1. BiCrO3 in C2/c: GGA-PBE cell volume per atom 12.1 Å3/atom [expt.: volume 11.77 Å³/atom (80 K, diffraction)]
2. monoclinic Sn in #12: r²SCAN cell volume per atom 34.1 Å3/atom [expt.: Sn (I41/amd): volume 27.06 Å³/atom (298 K, diffraction)]
3. Ba2TlO in Cmme: GGA-PBE cell volume per atom 38.8 Å3/atom
4. LiBa2AuSb2 in Pmmn: r²SCAN+rVV10 cell volume per atom 30.9 Å3/atom
5. NiSc7Br12 in R-3: r²SCAN+rVV10 cell volume per atom 25.9 Å3/atom
6. hexagonal YZnGa in #186: r²SCAN cell volume per atom 19.9 Å3/atom
7. tetragonal GdCoP in #109: r²SCAN cell volume per atom 17.2 Å3/atom
8. monoclinic K3BSe3 in #11: r²SCAN+rVV10 cell volume per atom 29.0 Å3/atom
9. tetragonal RbAgO in #139: GGA-PBEsol cell volume per atom 23.8 Å3/atom [expt.: volume 23.74 Å³/atom (diffraction)]
10. double perovskite LiSr2ReO6 in #87: GGA-PBE cell volume per atom 12.6 Å3/atom
11. Tl2NiMnCl6 in P4/mmm: r²SCAN+U cell volume per atom 24.1 Å3/atom
12. orthorhombic BaVRuH6 in #43: r²SCAN cell volume per atom 12.0 Å3/atom
13. rhombohedral TlTbS2 in #166: r²SCAN+rVV10 cell volume per atom 25.9 Å3/atom
14. tetragonal Nb4Ni6Sn5 in #82: GGA-PBE cell volume per atom 18.2 Å3/atom
15. rhombohedral Ti2Fe3Si in #166: r²SCAN cell volume per atom 12.9 Å3/atom
16. K2PdI4 in P4/mmm: GGA-PBEsol cell volume per atom 40.8 Å3/atom